Computed values

formula & symmetry & case & lab value & theory & remark & result \\
\hline
ε-diindium trisulfide & - & +1% biaxial strain parallel to (10-10), zero out-of-plane strain & unstrained In2S3 (beta, I41/amd): highest zone-centre phonon 368 cm⁻¹ (300 K, Raman) & GGA-PBEsol & without LO-TO splitting & highest-frequency Γ mode without LO–TO splitting 322 cm-1 \\
GeS2 (germanium disulphide) & I-42d & biaxially strained by +2.4% in the (110) plane & - & HSE & without LO-TO splitting & highest-frequency Γ mode without LO–TO splitting 405 cm-1 \\
LuMg5Pd3Zn3 & Imm2 & - & - & PET-OMat-S (machine-learned potential) & - & formation energy -0.44 eV per atom \\
Pb3SnSe2Te2 & R3m & - & - & B3LYP & - & calculated electronic band gap 1.09 eV \\
Al3As2Sb & P3m1 & - & - & DFT-LDA & - & directional harmonic mean hole mass ⟨1/mh*⟩⁻¹ 0.232 mₑ; Hill shear modulus 36.58 GPa; Young's modulus (Voigt–Reuss–Hill average) 92.99 GPa; C11 122.6 GPa; C12 42.49 GPa \\
BaSrCdBr6 & Imm2 & - & - & GGA-PBEsol & - & me* 0.45 mₑ \\
VNi & P4/mmm & - & - & PBEsol+DMFT & - & maximum dynamically screened moment of a d shell in the paramagnetic state 0.227 μ_B; largest instantaneous d-shell magnetic moment 1.907 μ_B; effective mass enhancement 1.392 \\
TaSe2F & Imma & - & - & GGA-PBEsol & - & Debye temperature (elastic) 278.7 K \\
Ba4PbO5 & I4 & biaxially strained by +1% in the (001) plane & - & evGW0@r²SCAN & - & calculated electronic band gap 3.59 eV \\
CaZnAl6 & P4/mmm & - & - & HSE & - & K0 63 GPa \\
TiFeIrIn & F-43m & - & - & HSE & - & calculated electronic band gap 1.09 eV \\
Sr4YSc7O16 & Pm & P = 8 GPa & - & HSE & - & calculated electronic band gap 5.18 eV \\
MgCu2GeTe4 & I-42m & - & - & B1WC & - & calculated lowest direct bandgap 0.927 eV \\
η-AuSn4 & Ccce & +1.6% axial strain in the [001] direction & - & HSE & without LO-TO splitting & highest-frequency Γ mode without LO–TO splitting 139 cm-1 \\
Rb2AgF5 & P4/mmm & - & - & SevenNet-l3i5 (machine-learned potential) & - & K0 17 GPa \\
InS (indium(II) sulfide) & Pnnm & - & volume 23.29 Å³/atom (diffraction) & PET-OMAD-S (machine-learned potential) & - & volume per atom 23.1 Å^3/atom \\